Computed values

Ge₂Ni₂Sm (space group I4/mmm); DFT-r2SCAN; volume 16.3 Å³/atom
Cl₆CsFe₂Li (space group P1); r2SCAN+U+rVV10; volume 28.1 Å³/atom
CsCuF3 (space group I4/mcm); DFT-r2SCAN; volume 16.4 Å³/atom
Au₃Ba₆P (space group P2₁/c); DFT-r2SCAN; volume 41.6 Å³/atom
C₁₈H₁₈Br₂N₂O₂ (space group P1̄); r2SCAN+rVV10; volume 9.9 Å³/atom [measured: volume 10.70 Å³/atom (296 K, diffraction)]
GdMnS₃Tl (space group Cmcm); r2SCAN+rVV10; volume 24.8 Å³/atom
Ba₂Cu₂Eu₃Mn₂O₁₂ (space group I4/mmm); r2SCAN+U; volume 12.7 Å³/atom [measured: volume 12.66 Å³/atom (diffraction)]
Ga₁₁PdSr (space group C2/m); DFT-r2SCAN; volume 18.8 Å³/atom
Sr2MnZn3Ge4 (space group P-4m2); DFT-r2SCAN; volume 20.4 Å³/atom
AuPtZn₂ (space group P4/mmm); DFT-r2SCAN; volume 14.9 Å³/atom
Zr4ZnGeC2 (space group P-6m2); DFT-r2SCAN; volume 16.8 Å³/atom
AgCl₆Li₂Pu (space group R3); r2SCAN+U; volume 23.3 Å³/atom